Computed values

HSE06@PBE run on TlGaSe2 (space group I222), +3% uniaxial strain along [010], other dimensions held finished: theoretical direct band gap = 1.149 eV
r2SCAN run on InGa5Te6, 2D sheet, -1.2% in-plane biaxial strain finished: CBM effective mass = 0.39 m_e
PBE run on YSc2In2N5 (space group Immm), +1.6% biaxial strain in the (001) plane, other dimensions held (remark: without LO-TO splitting) finished: highest optical phonon frequency at Γ = 553 cm⁻¹
rev-vdW-DF2 run on SnTiMoTe6 (space group Cm), (001) in-plane biaxial strain of +0.5% finished: theoretical band-gap energy = 0.00 eV
rev-vdW-DF2 run on GeSc2Se2Te2, 2D sheet finished: theoretical band-gap energy = 0.00 eV
HSE06@PBE run on hexagonal La2O3 (space group P-3m1), +2% uniaxial strain along [0001] finished: theoretical band-gap energy = 5.85 eV [measured: unstrained La2O3 (P-3m1): band gap 5.5 eV (optical edge)]
rigid-ion Morse (force field) run on Ba2SrTi3O9 (space group P3m1), -1.5% biaxial strain in the (001) plane (remark: doubtful) finished: average volume per atom = 12.3 A^3/atom
PBE+D3(BJ) run on B2NSb (space group Amm2) finished: average volume per atom = 13.4 A^3/atom